[r2SCAN] YCuO3 (R-3c): D_calc = 6.274 g/cm3, average nearest-neighbor distance = 1.998 Å, lattice parameter along the a axis = 5.417 Å, c-axis lattice parameter = 12.53 Å, Y–neighbour distance averaged over the 9 closest atoms = 2.514 Å
[r2SCAN] KBiTe2 (R-3m): D_calc = 5.610 g/cm3, average nearest-neighbor distance = 3.263 Å, lattice parameter along the a axis = 4.564 Å, c-axis lattice parameter = 24.77 Å, mean distance d_avg of the 6 nearest atoms from the K site = 3.543 Å
[PBEsol] HgBiAs (R3m): D_calc = 9.743 g/cm3, average nearest-neighbor distance = 2.881 Å, lattice parameter along the a axis = 4.019 Å, c-axis lattice parameter = 17.71 Å, mean distance d_avg of the 3 nearest atoms from the Bi site = 2.818 Å
[r2SCAN] BaSrTe2O8 (R-3): D_calc = 4.940 g/cm3, average nearest-neighbor distance = 1.974 Å, lattice parameter along the a axis = 5.604 Å, c-axis lattice parameter = 22.55 Å, mean distance d_avg of the 4 nearest atoms from the Te site = 1.822 Å
[r2SCAN] Mg3Zr2 (R-3m): D_calc = 3.635 g/cm3, average nearest-neighbor distance = 3.146 Å, lattice parameter along the a axis = 3.226 Å, c-axis lattice parameter = 38.82 Å, mean distance d_avg of the 12 nearest atoms from the Zr site = 3.194 Å
[HSE06] Na3Ag3SbAs (R3m): D_calc = 4.857 g/cm3, average nearest-neighbor distance = 2.841 Å, lattice parameter along the a axis = 5.733 Å, c-axis lattice parameter = 21.24 Å, Sb–neighbour distance averaged over the 3 closest atoms = 2.729 Å, As–neighbour distance averaged over the 3 closest atoms = 2.565 Å
[r2SCAN] Na2HfAs2 (P-3m1): D_calc = 5.488 g/cm3, average nearest-neighbor distance = 2.771 Å, lattice parameter along the a axis = 4.129 Å, c-axis lattice parameter = 7.672 Å, mean distance d_avg of the 6 nearest atoms from the Hf site = 2.787 Å
[r2SCAN] Mn2Co4Al3In3 (I4/mmm) (remark: doubtful: two programs disagree under PBEsol): D_calc = 7.458 g/cm3, average nearest-neighbor distance = 2.595 Å, lattice parameter along the a axis = 4.215 Å, c-axis lattice parameter = 19.32 Å
[r2SCAN] hexagonal HfB2: D_calc = 11.21 g/cm3, average nearest-neighbor distance = 2.044 Å, lattice parameter along the a axis = 3.137 Å, c-axis lattice parameter = 3.479 Å, Hf–neighbour distance averaged over the 12 closest atoms = 2.511 Å [observed: density = 11.21 g/cm³, a = 3.14, c = 3.48 Å (powder)]
[HSE06] SrCoO6Br (P312): D_calc = 4.844 g/cm3, average nearest-neighbor distance = 1.867 Å, lattice parameter along the a axis = 4.848 Å, c-axis lattice parameter = 5.430 Å, mean distance d_avg of the 6 nearest atoms from the Br site = 1.775 Å
[r2SCAN+D3(BJ)] InSbS3 (Cmc21): D_calc = 4.661 g/cm3, average nearest-neighbor distance = 2.583 Å, lattice parameter along the a axis = 3.782 Å, lattice parameter b = 19.02 Å, c-axis lattice parameter = 6.590 Å, mean distance d_avg of the 3 nearest atoms from the Sb site = 2.564 Å
[PBEsol] CdHg3H4Br4 (P1): D_calc = 5.247 g/cm3, average nearest-neighbor distance = 2.026 Å, lattice parameter along the a axis = 4.007 Å, lattice parameter b = 6.952 Å, c-axis lattice parameter = 12.33 Å, Hg–neighbour distance averaged over the 4 closest atoms = 2.783 Å